* ZnTe (P6422): r2SCAN meta-GGA volume 25.9 A^3/atom [experiment: ZnTe (F-43m): volume = 28.08 Å³/atom (diffraction)]
* LaAuZn2Sn (I4mm): WC volume 21.6 A^3/atom